First-principles data

| Crystal | Space group | Case | experiment | Theory | Result |
|---|---|---|---|---|---|
| TaTlS₃ | Pnma, orthorhombic | based on the r2SCAN crystal structure | optical gap 0.78 eV (at an unstated temperature) | G0W0@PBE | theoretical least direct gap 1.21 eV |
| rock-salt AgBr | Fm-3m | - | C44 7.25 GPa (single crystal) | r2SCAN+D3 | elastic constant C33 74.7 GPa; elastic constant C44 7.1 GPa; elastic constant C66 7.1 GPa |
| gamma-CuI | F4̄3m, cubic | at the r2SCAN+rVV10 geometry | band gap 2.95 eV (298 K) | r2SCAN+rVV10 with independent particles and HSE06's gap, where absorption reaches 1 per μm | theoretical optical gap 2.74 eV |
| monazite LaPO₄ | - | - | bulk modulus 99 GPa (monazite) | HSEsol | bulk modulus 121 GPa |